First-principles data

Task: estimate the PET-OMat-S (machine-learned potential) result for AuCuNiSn (Pmn21) (+1% uniaxial strain along [001]).
Answer: volume 15.4 Å³/atom

Q: What does DFT (LDA) give for MgCd3Zn3Se7 (R3m) (+3% biaxial strain parallel to (0001))?
A: The mean electron effective mass is 0.08 m_e.

Task: estimate the DFT-r2SCAN result for Ag2SeP (R-3m).
Answer: density of states within about 0.2 eV of the Fermi level 0.465 states/eV per atom and mean Fermi velocity 7.473 10⁵ m/s

Task: estimate the DFT-PBE result for GaB4P5 (Cm).
Answer: mean distance from the Ga site to its 4 nearest neighbours 2.279 Å

Task: estimate the DFT-PBEsol result for a sheet of SnO (ε = +4% along the shortest lattice translation, zero transverse strain).
Answer: electron affinity 2.60 eV

Q: What does PET-OMAD-S (machine-learned potential) give for MoSi2-type AlAu2 (I4/mmm)?
A: The volume is 16.1 Å³/atom.

Task: estimate the PET-OMat-S (machine-learned potential) result for GaSc5N6 (P-6m2) (under uniaxial strain of +3% in the [0001] direction).
Answer: volume 13.5 Å³/atom

Q: What does revTPSS give for SrPd2As2 (I4/mmm) (+2% biaxial strain in the (001) plane) (remark: doubtful: the k-mesh, or the interpolation on it, may be too coarse)?
A: The density of states within about 0.2 eV of the Fermi level is 0.397 states/eV per atom.

Task: estimate the optB88-vdW result for HfSSe (P3m1).
Answer: elastic constant C33 41.48 GPa and elastic constant C44 10.99 GPa

Task: estimate the WC+SOC result for In (I4/mmm).
Answer: density of states within about 0.4 eV of the Fermi level 0.467 states/eV per atom

Q: What does PBEsol+U give for TiSiO4 (F-43m)?
A: The volume is 20.6 Å³/atom.

Q: What does PET-OMAD-S (machine-learned potential) give for orthorhombic BaPbO3?
A: The volume is 15.8 Å³/atom.
As measured, BaPbO3 (Imma) has a volume of 15.44 Å³/atom (diffraction).

Q: What does LAK give for ScPb2TaO6 (Pmm2) (remark: doubtful: it includes the strain energy of another functional's geometry)?
A: The formation energy is -2.72 eV/atom.

Task: estimate the DFT-PBE result for La2ScAlO6 (P-6m2).
Answer: formation energy -3.25 eV/atom

Q: What does PBE+U give for Gd3Pt2Ga9 (Immm)?
A: The net magnetic moment is 1.55 μB/atom.

Q: What does DFT-PBEsol give for Cs2S3 (Cmc2_1) (-2% biaxial strain parallel to (010))?
A: The energy relative to the unstrained cell is 1.898 meV/atom and the mean in-plane stress, positive in tension is -0.370 GPa.

Q: What does DFT (LDA) give for Si7C3 (Imm2) (external pressure of 8 GPa)?
A: The density of states within about 0.2 eV of the Fermi level is 0.224 states/eV per atom.

Q: What does GFN1-xTB (tight binding) give for Bi5SbSe6 (P3m1)?
A: The volume is 26.4 Å³/atom.

Q: What does DFT-r2SCAN give for Ta2NbSi6 (C222)?
A: The longest distance from Ta to its first shell of neighbours is 2.833 Å.

Task: estimate the PBE+D3(BJ) result for CdCl2 (R-3m) (+3% shear strain between [0001] and [1-100]).
Answer: lowest optical phonon at the zone centre (negative if imaginary) 124.4 cm⁻¹

Task: estimate the DFT-PBE result for wurtzite AlAs (P63mc).
Answer: elastic constant C33 141.3 GPa, elastic constant C44 31.71 GPa, Poisson's ratio (Hill average) 0.259, Vickers hardness (empirical estimate) 5.827 GPa, longitudinal speed of sound in a polycrystal 5.749 km/s and transverse speed of sound in a polycrystal 3.277 km/s
In the lab, AlAs (F-43m) shows a Poisson's ratio of 0.27 and a longitudinal speed of sound of 5.7 km/s (approximate, derived from GaAs/AlAs superlattice line frequencies with elastic model, along growth axis, Raman folded acoustic phonons). In the lab, AlAs (zincblende, F-43m) shows a Vickers hardness of 5 GPa.

Q: What does DFT-PBE give for TiNbCo4 (Pmma) (+0.8% biaxial strain in the (010) plane)?
A: The density of states within about 0.4 eV of the Fermi level is 1.471 states/eV per atom, the spin polarisation near the Fermi level is -8.31 % and the largest spin moment on one atom is 0.314 μB.

Q: What does WC give for cubic antiperovskite Ca3NBi?
A: The calculated band gap is 0.34 eV.

Task: estimate the DFT-PBEsol result for CsSnCl2Br perovskite (P4/mmm) (+2% biaxial strain parallel to (001)).
Answer: calculated smallest direct gap 0.594 eV
As measured, unstrained CsSnCl2Br (alloy, Pm-3m) has a band gap of 2.42 eV (diffuse reflectance).

Task: estimate the DFT-PBEsol result for Zr4Al2SbP (Pm) (+1.5% biaxial strain parallel to (001)).
Answer: volume 19.4 Å³/atom

Q: What does PBE+U give for LiMnF3 (P6_322)?
A: The formation energy is -3.04 eV/atom.

Q: What does DFT-PBE give for Hf2CrN3 (P-6m2) (at 4 GPa)?
A: The density of states within about 0.2 eV of the Fermi level is 0.451 states/eV per atom.

Q: What does LAK give for Sc2GaY2N5 (I4/mmm)?
A: The volume is 12.9 Å³/atom.

Task: estimate the PW91 result for PtPdNi2Si4 (Pm) (-1% biaxial strain parallel to (010)).
Answer: density of states within about 0.2 eV of the Fermi level 0.338 states/eV per atom, energy relative to the unstrained cell 1.573 meV/atom and mean in-plane stress, positive in tension -1.649 GPa

Q: What does MACE-MPA-0 (machine-learned potential) give for Mo3Ni (Pm-3m)?
A: The bulk modulus is 254 GPa.

Q: What does r2SCAN+D3(BJ)-ATM give for stishovite (SiO2) (P42/mnm)?
A: The volume is 7.8 Å³/atom.
In the lab, it shows a volume of 7.75 Å³/atom (diffraction).

Q: What does DFT (LDA) give for Cr2PAs (P-6m2)?
A: The calculated band gap is 0.00 eV.